TaVO5 in No. 62
functional: DFT-r2SCAN
elastic shear modulus: 48 GPa
elastic modulus: 127 GPa

LiSrSb in No. 62, (101)-oriented surface
functional: r2SCAN+rVV10
surface energy: 0.77 J/m^2

infinite-layer CaCuO2
functional: DFT-HSE06
atomic volume: 11.8 Å^3/atom

Dy5Lu3Ir2In2 in F-43m
functional: DFT-r2SCAN
E_f: -0.68 eV/atom

indium monotelluride in No. 194
functional: DFT-r2SCAN
B0: 15 GPa
measured: InTe (I4/mcm): bulk modulus = 28.7 GPa (high-pressure diffraction)

BaSrOI2 in No. 12
functional: DFT-r2SCAN
atomic volume: 34.4 Å^3/atom

Mg3WO6 in R3, interstitial Cl
functional: the study of a defect (r2SCAN, against HSE06's band edges)
E_f(defect) at EF = (EV + EC)/2 for the most favorable chemical potentials: 5.95 eV
interstitial incorporation energy of chlorine from its elemental phase, with the Fermi level at the centre of the band gap: 4.75 eV

Gd2O2(CO3) in Cmcm
functional: DFT-r2SCAN
E_f: -2.99 eV/atom